First-principles data

- In2CdGeO6 [P-6m2, #187], at the lattice parameters of CuIn2GeO6: AM05 density of states within about 0.2 eV of the Fermi level 0.071 states/eV per atom
- cerium tritelluride (CeTe3), two-dimensional structure, +1% equibiaxial in-plane strain: DFT-PBE (remark: doubtful) density of states within about 0.2 eV of the Fermi level 1.600 states/eV per atom, spin polarisation near the Fermi level 81.22 %
- InAlGa2Y2N6 [P1, #1], +0.8% (001) biaxial strain: DFT-PBE electron effective mass 0.35 m_e
- molybdenum dioxide (MoO2) [Fd-3m, #227], at the lattice parameters of MnO2: DFT-PBEsol bulk modulus 139 GPa
- MnCd3 [P4/mmm]: PET-OMat-S (machine-learned potential) (remark: doubtful: it relaxed to a cell whose proportions differ from the given one's by over 8%) bulk modulus 48 GPa
- ZrHfSr2O6 [P4/mmm, #123]: DFT (LDA) volume 13.6 Å³/atom
- chromium dihydride (CrH2) [Fm-3m, #225]: DFT-PBE (remark: not the ground state) mean Fermi velocity 3.300 10⁵ m/s, spin polarisation near the Fermi level 19.98 %, largest spin moment on one atom 0.832 μB
- Sn3Ge2C9 [R3m, #160], under an applied pressure of 0.5 GPa: rev-vdW-DF2 lattice constant a 3.006 Å, lattice constant c 64.06 Å, density 6.059 g/cm³, mean distance to the nearest neighbour 1.817 Å, shortest distance from Ge to its first shell of neighbours 1.893 Å, longest distance from Ge to its first shell of neighbours 1.988 Å
- HfMgAs2 [R-3m, #166]: DFT-PBE volume 21.0 Å³/atom
- 1T-hafnium diselenide [P-3m1, #164]: DFT (LDA) lowest optical phonon at the zone centre (negative if imaginary) 100.0 cm⁻¹
- Mg6N2PSb [P4/mmm, #123], -1.2% uniaxial deformation along [110]: DFT-PBEsol calculated smallest direct gap 1.152 eV
- BaZn [Pm-3m]: SevenNet-0 (machine-learned potential) shear modulus (Hill average) 8.31 GPa, Young's modulus (Hill average) 21.55 GPa, elastic constant C11 26.88 GPa, elastic constant C12 13.09 GPa, elastic constant C44 9.41 GPa, Poisson's ratio (Hill average) 0.297
- LiPbI3 [Pm-3m]: PET-OMAD-S (machine-learned potential) bulk modulus 17 GPa
- MgIrP2 [R3m]: DFT-PBE volume 21.0 Å³/atom
- zirconium silicon selenide (ZrSiSe) [P4/nmm, #129]: LDA (VWN) calculated band gap 0.00 eV
- AlGa6InN8 [Pm, #6], +0.5% (010) biaxial strain: PET-OMat-S (machine-learned potential) energy relative to the unstrained cell 0.634 meV/atom, mean in-plane stress, positive in tension 1.693 GPa
- V2NbTaN4 [Pmm2, #25], +3% (001) biaxial strain, out-of-plane dimension fixed: PET-OMat-S (machine-learned potential) energy relative to the unstrained cell 44.25 meV/atom, mean in-plane stress, positive in tension 22.36 GPa
- Sn4ZrS8Se2 [P3m1, #156]: hybrid DFT (HSE06) calculated smallest direct gap 1.820 eV
- Hf2SrBaO6 [Fm-3m, #225]: DFT-PBEsol density 7.960 g/cm³, mean distance to the nearest neighbour 2.239 Å, lattice constant a 8.270 Å, mean distance from the Hf site to its 6 nearest neighbours 2.068 Å
- Ni3PtFe [I4mm, #107], +2% (001) biaxial strain: EAM (force field) (remark: doubtful: it relaxed to a cell whose proportions differ from the given one's by over 8%) volume 11.5 Å³/atom
- HgBe3S3Se [P3m1]: DFT-PBE volume 17.8 Å³/atom
- PtMg2 [P6_222, #180], +1% (10-10) biaxial strain: PET-OMat-S (machine-learned potential) volume 19.4 Å³/atom
- CsNbO3 [Pm-3m]: SevenNet-0 (machine-learned potential) volume 14.5 Å³/atom [experiment: CsNbO3 (P21/c): volume 18.67 Å³/atom (diffraction)]
- InPS4 [I-4, #82], +2% uniaxial deformation along [100]: DFT-PBE lattice constant c 9.029 Å, density 2.875 g/cm³, mean distance to the nearest neighbour 2.138 Å, shortest distance from In to its first shell of neighbours 2.525 Å, longest distance from In to its first shell of neighbours 2.527 Å, mean transverse strain -0.390 % [experiment: unstrained InPS4 (tetragonal, I-4): c = 9.02 Å, density 3.16 g/cm³]
- ZnSiS3, two-dimensional structure: rev-vdW-DF2 lattice constant a 3.478 Å, mean distance to the nearest neighbour 2.311 Å, height between the outermost atoms 5.971 Å
- GeHfO4 [F-43m, #216]: DFT (r2SCAN) electron effective mass 0.71 m_e
- MoTiWS6, two-dimensional structure, ΔL/L0 = +1% along the in-plane direction orthogonal to a shortest lattice vector, other dimensions clamped: DFT-PBE mean distance to the nearest neighbour 2.410 Å, height between the outermost atoms 3.186 Å, shortest distance from S to its first shell of neighbours 2.392 Å, longest distance from S to its first shell of neighbours 2.519 Å
- Ga2TeS [R-3m, #166]: WC density of states within about 0.2 eV of the Fermi level 0.457 states/eV per atom, mean Fermi velocity 8.058 10⁵ m/s
- AgLa [Pm-3m, #221]: DFT-PBEsol (remark: without LO-TO splitting) highest zone-center phonon 104 cm-1
- Ir3CoSi4 [Pm, #6]: MACE-MPA-0 (machine-learned potential) lowest optical phonon at the zone centre (negative if imaginary) 81.43 cm⁻¹
- VW3CN3 [P3m1], +2.25% shear strain between [11-20] and [1-100]: DFT-PBEsol mean distance to the nearest neighbour 2.137 Å, shortest distance from W to its first shell of neighbours 2.137 Å, longest distance from W to its first shell of neighbours 2.197 Å
- Si3Ge2Sn [P3m1, #156], -2% uniaxial deformation along [1-100]: PET-MAD-S 1.6 (machine-learned potential) volume 22.9 Å³/atom